Computed values

| formula | space group | case | method | calculated band gap Eg [eV] | experimental value |
|---|---|---|---|---|---|
| HfTiO4 | I-4m2 | (100) surface, 5.8 Å film | HSE03 | 3.84 | HfTiO4 (orthorhombic, Pbcn): optical gap = 3.42 eV (nanostructure, nanocrystalline sputtered film, allowed indirect transition, optical transmission) |
| Rb2S3 | Cmc21 | - | HSE06@PBE | 2.36 | - |
| SiO2 | - | thin film exposing the (001) face, ca. 9 Å thick, outermost oxygen exchanged for selenium | DFT-PBE | 2.40 | - |
| rhombohedral Zr3Si3N8 | R-3m | - | revPBE | 1.11 | - |
| θ-Al2O3 | C2/m | - | HSE06@PBE | 6.72 | band gap = 7.4 eV (θ) |
| trigonal Gd2O2Se(10-11) slab | P-3m1 | 6.0-Å-thick slab | DFT-PBEsol | 0.00 | bulk Gd2O2Se (P-3m1): band gap = 3.6 eV (powder) |
| monoclinic Ga4TeSeS2 | Pm | - | GW (G0W0 from PBE) | 1.77 | - |
| InAlN2 | P3m1 | (11-20) surface, 10.0 Å film | DFT-PBE | 0.98 | Al0.5In0.5N (alloy, wurtzite, P63mc): optical gap = 2.56 eV (film, sputtered on sapphire, degenerate n-type 10^20-10^21 cm-3, Burstein-Moss shifted) |
| CuPt-ordered Ga0.5Al0.5As(11-20) slab | R3m | 14.0-Å-thick slab | HSE06@PBE | 1.40 | - |
| InGaSbAs | R3m | (11-20) surface, 8.8 Å film | DFT-r2SCAN | 1.05 | - |
| HfZr | - | (11-20) film, about 10 Å thick, with Mg for the outermost Hf | DFT-PBE | 0.00 | - |
| orthorhombic PdNiGe2 | Pmc21 | - | optB88-vdW | 0.00 | - |
| MnP-type WP | Pnma | (100) surface, 14.2 Å film | rSCAN | 0.00 | bulk WP (B31, Pnma): band gap = 0 eV (a metal, no gap) |
| zincblende ZnO | - | - | GW (G0W0 from PBE) | 1.30 | band gap = 3.27 eV (zinc blende) |
| tetragonal Mo3WPt6Au6 | I4mm | - | DFT-PBEsol | 0.00 | - |
| B1 NaBr(001) slab | - | 9.1-Å-thick slab | LDA+SOC | 3.78 | bulk NaBr (Fm-3m): band gap = 7.1 eV |